Simulation summary

crystal	space group	system	theory	remark	result	experiment
Br4 Cl2 Pd1	Ibam, orthorhombic	-	the learned potential PET-MAD, at its own relaxed structure and not DFT's	-	V_atom (MLIP) 40.22 Å3/atom	-
Cu2 I1 La2	P6̄m2, hexagonal	-	isotropic Eliashberg theory in PBEsol	-	superconducting critical temperature Tc from the isotropic Eliashberg equations 0.8 K	-
Li3 Mg4 O8 Ta1	Cm, monoclinic	-	DFT-r2SCAN	-	electronic part of the relative permittivity at the r²SCAN level 3.46	-
TaSeS	P63mc	wavelength: 633, thickness: 200	r2SCAN, for the best-conducting or the mean polarisation	above a zero of ε1 at 1.69 eV that is too damped to count	Epl of the lowest plasmon mode (best-conducting or average polarization) 21.43 eV	-
thorium nitride fluoride	R3̄m, rhombohedral	-	r2SCAN+rVV10	-	theoretical band gap Eg 2.55 eV	band gap 3.0 eV (approximate experimental value)
Ga1 S6 Y3	Cmc2₁, orthorhombic	-	DFT-r2SCAN	-	high-frequency dielectric constant 5.95; lowest zone-centre optical mode frequency 83 cm^-1; maximum phonon frequency ω_max at Γ (with NAC) 386 cm^-1; average frequency ω_avg of the polar lattice vibrations 195 cm^-1	-
Ga1 Ge2 Pt1 Sr2	P6̄m2, hexagonal	-	r2SCAN+rVV10	-	atomic volume 24.4 Å3/atom	-
ZrV2H3	R-3m	-	DFT-r2SCAN	-	ΔEf -0.35 eV per atom	-
MgC2O4	P21/c	-	r2SCAN+rVV10	-	net spin moment 0.00 μ_B/atom	-
Ge1 Pb3 S4	Pm3̄m, cubic	-	DFT-HSE06	-	theoretical band gap Eg 0.34 eV	-
half-Heusler titanium nickel tin	F4̄3m, cubic	-	DFT-r2SCAN	-	net spin moment 0.00 μ_B/atom	-
kermesite (Sb2OS2)	P-1	-	r2SCAN+D4	-	theoretical band gap Eg 1.03 eV	-
B1 Ir2	P6₃/mmc, hexagonal	-	r2SCAN, from the optical spectrum	-	intraband plasma frequency 7.61 eV	-
Zr2HIBr5	Cm	-	optB86b-vdW	-	ΔEf -1.18 eV per atom	-
CuPt-ordered GaAlAs₂	-	-	DFT-HSE06	-	theoretical lowest direct bandgap 1.72 eV	-
Na4 O12 Si5	Ima2, orthorhombic	-	r2SCAN+rVV10	-	net spin moment 0.00 μ_B/atom	-
BaZnSb2	I4/mmm	-	r2SCAN+rVV10	-	integrated solar absorptance A_sol of an optically flat surface 54 %; localized surface plasmon resonance quality factor −ε1/ε2 at 300 nm 0.13	-
double perovskite strontium magnesium molybdate	I4/m, tetragonal	-	DFT-HSE06	-	atomic volume 12.2 Å3/atom	Sr2MgMoO6 (P-1): volume 12.29 Å³/atom (diffraction)
Ca1 O6 Sr1 Zr2	P2₁/m, monoclinic	-	DFT-r2SCAN	without LO-TO splitting	highest Γ-point phonon frequency 778 cm^-1	-
Cl1 I1 N2 Si2	P2₁, monoclinic	-	r2SCAN+rVV10	-	atomic volume 20.3 Å3/atom	-
thorium monosulfide	P6₃/mmc, hexagonal	-	DFT-PBEsol	-	D_calc 9.60 g/cm³; electronic density of states at the Fermi level N(EF) 0.76 per eV per atom	ThS (Fm-3m): density 9.56 g/cm³ (given as specific gravity)
hafnium disulfide	P4₂/mnm, tetragonal	-	DFT-r2SCAN	-	high-frequency dielectric constant 9.40	HfS2 (P-3m1): electronic permittivity 6.2 (in the basal plane, infrared reflectivity)
Al1 La1 Pt1 Si1	Cmcm, orthorhombic	-	r2SCAN+rVV10	-	net spin moment 0.00 μ_B/atom	-
Mg3As2	I-42d	-	r2SCAN+rVV10	-	D_calc 3.13 g/cm³; energy relative to competing phases 31 meV/atom; cohesive energy per atom 3.06 eV per atom	Mg3As2 (Mn2O3 type, Ia-3): density 3.148 g/cm³
scheelite-type calcium tungstate	-	-	DFT-HSE06	-	theoretical lowest direct bandgap 5.69 eV	-
LiPt2Zn	I4/mmm	-	DFT-r2SCAN	-	D_calc 14.38 g/cm³; energy relative to competing phases 8 meV/atom; cohesive energy per atom 4.24 eV per atom; electronic density of states at the Fermi level N(EF) 0.28 per eV per atom	-
mercuric fluoride	P6₃mc, hexagonal	-	r2SCAN+D4	-	D_calc 9.36 g/cm³; energy relative to competing phases 51 meV/atom	-
Ag1 Rh1 S2	P3̄1m, trigonal	-	DFT-r2SCAN	-	net spin moment 0.00 μ_B/atom	-
As2 Li2 Pd1	I4₁/amd, tetragonal	-	DFT-r2SCAN	-	ΔEf -0.57 eV per atom	-
SrMg2Cd2	I4/mmm	wavelength: 300, thickness: 10	DFT-PBEsol	-	lowest principal plasma energy 6.16 eV; reflectance at 300 nm 60 %; localized surface plasmon resonance quality factor −ε1/ε2 at 300 nm 1.16; lightness L* 85; a* value 5; b* component in CIE L*a*b* color space 2	-
ZnSc₂O₄ spinel	-	-	r2SCAN, of the electrons alone, at long wavelengths	-	refractive index (RI) 2.040; optical anisotropy Δn 0.000	-
ScMoGaC	P63mc	-	DFT-r2SCAN	the magnetic order is undecided	net spin moment 0.03 μ_B/atom	-